Computed values

## gamma-AlH3, (010) surface, 11.0 Å film
HSE06+D3(BJ) results
ionization energy: 6.96 eV

## HfZrS4 (space group C2/m), 2D form, 2 layers
PBE+D3(BJ) results
ionization energy: 6.33 eV

## antifluorite Mg2Sn (space group Fm-3m), (110) surface, 9.5 Å film
DFT-PBEsol results
ionization energy: 3.77 eV

## In2GaSb3Te9, sheet
DFT-PBEsol results
remark: doubtful
ionization energy: 5.08 eV

## GeSiO4 (space group Cmmm), (010) surface, 12.3 Å film
PBE+D3(BJ) results
ionization energy: 7.76 eV

## GaInAsBi (space group R3m), (11-20) surface, 8.9 Å film
rSCAN results
ionization energy: 4.69 eV

## alpha-PbO2-type SnO2 (space group Pbcn), (100) surface, 9.6 Å film
DFT (r2SCAN) results
ionization energy: 8.28 eV
experiment: SnO2 (P42/mnm): ionisation energy = 7.9 eV (valence band maximum relative to vacuum)

## GaAlO3 (space group R-3), (0001) surface, 4.4 Å film
HSE06@PBE results
ionization energy: 7.20 eV

## SnGe (space group R-3m), (11-20) surface, 6.6 Å film, hydrogen-capped
DFT-PBE results
ionization energy: 4.72 eV

## ilmenite-type MgGeO3 (space group R-3), (0001) surface, 9.3 Å film
HSE06@PBE results
ionization energy: 7.16 eV

## Sc3InAlN5 (space group I4mm), (110) surface, 8.9 Å film
DFT-PBEsol results
ionization energy: 3.88 eV

## Al2GeSiO7 (space group Cm), (010) surface, 7.9 Å film
DFT-PBEsol results
ionization energy: 7.41 eV

## guanajuatite (Bi2Se3), (001) surface, 22.9 Å film
LAK results
ionization energy: 5.66 eV

## chalcopyrite-type ZnSnP2, (110) surface, 6.0 Å film
PBE0@PBE results
ionization energy: 5.96 eV
experiment: ZnSnP2 (I-42d): ionisation energy = 5.2 eV

## MgZnO2 (space group R-3m), (10-10) surface, 4.3 Å film
HSE06@PBE results
ionization energy: 5.53 eV

## Ga4TeSeS2, sheet
PBE0+D3(BJ)-ATM results
remark: doubtful
ionization energy: 6.25 eV

## wurtzite InP, (10-10) surface, 14.4 Å film
DFT (r2SCAN) results
ionization energy: 5.35 eV
experiment: InP (F-43m): ionisation energy = 5.7 eV (sum of gap and electron affinity)

## CdHgZn3S5 (space group R3m), (11-20) surface, 3.9 Å film
DFT-PBE results
ionization energy: 5.99 eV

## Mg3Zn3SSe5 (space group Cm), (010) surface, 12.3 Å film
HSE06@PBE results
ionization energy: 6.66 eV

## LiAgSe (space group P21), (100) surface, 4.1 Å film
DFT-PBEsol results
ionization energy: 4.02 eV

## cubic Li2S, (111) surface, 9.9 Å film
HSE03 results
ionization energy: 5.26 eV

## Sb2S3 (space group C2/m), sheet, 1 layer
PBE+D3 results
ionization energy: 5.96 eV

## CsKF2 (space group P4/mmm), (110) surface, 11.4 Å film
DFT-PBEsol results
ionization energy: 5.29 eV

## β-PtI2 (space group P21/c), (001) surface, 10.2 Å film
DFT-PBEsol results
ionization energy: 5.74 eV

## MoO3-II (space group P21/m), sheet, 1 layer
HSEsol results
ionization energy: 9.62 eV
experiment: MoO3 (Pnma): ionisation energy = 9.5 eV

## InGaSe2 (space group R3m), sheet, 3 layers
HSE06@PBE results
remark: doubtful
ionization energy: 5.51 eV

## In4AlP3Sb2 (space group R3m), (010) surface, 8.6 Å film
HSE06+D3(BJ) results
ionization energy: 5.35 eV

## wurtzite ZnO (space group P63mc), (10-10) surface, 11.4 Å film
DFT-PBE results
ionization energy: 5.81 eV
experiment: ionisation energy = 7.82 eV ((10-10) face)

## BiSb3Te6, 2D form
DFT-PBEsol results
ionization energy: 5.15 eV

## α-Al2O3 (space group R-3c), (0001) surface, 4.3 Å film
DFT (r2SCAN) results
ionization energy: 5.83 eV

## wurtzite ZnTe, (10-10) surface, 7.5 Å film
DFT-PBE results
ionization energy: 5.26 eV
experiment: ZnTe (F-43m): ionisation energy = 5.79 eV

## SnSSe (space group P3m1), 2D form, 2 layers
optB88-vdW results
remark: doubtful
ionization energy: 6.27 eV